[r2SCAN+rVV10] Rb3FeS3 (Cmce, #64): atomic volume = 29.8 Å^3/atom
[r2SCAN] Lu2Ge2O7 (C2/m): conduction-band effective mass at 33° from the c axis = 0.38 m0, effective mass of electrons at an angle of 33° to the normal of the (100) plane = 0.44 m0, electron effective mass along the b axis = 0.44 m0
[r2SCAN+rVV10 shifted to the HSE06 gap] alpha-PbO: RI at 589 nm (polarization ⊥ c) = 2.60, refractive index nc at 589 nm = 2.49; vs expt.: refractive index = 2.665 (at 671 nm, in the basal plane), refractive index = 2.54 (litharge, at 670.8 nm, along c)
[r2SCAN+rVV10] BaSr3Ir (P21, #4): bulk modulus K = 15 GPa
[r2SCAN] CsOsNbO6 (Imma, #74): calculated energy gap for the semiconducting spin direction = 1.98 eV
[r2SCAN+U] Ba3MnHf2O9 (P-3m1, #164): stiffness coefficient c11 = 320 GPa, stiffness coefficient c12 = 95.9 GPa, stiffness coefficient c13 = 95.9 GPa, stiffness coefficient c33 = 316 GPa, stiffness coefficient c44 = 114 GPa, stiffness coefficient c14 = -2.8 GPa
[r2SCAN] KTe2O6 (C2/m, #12): calculated band-gap energy = 1.66 eV
[r2SCAN+rVV10 shifted to the HSE06 gap] RbCeSnSe3 (P21/m, #11): index of refraction at 589 nm for light polarized 12° from the c-axis = 2.35, index of refraction at 29° to the a-axis for a wavelength of 589 nm = 2.65, refractive index at 589 nm for light polarized along b = 2.86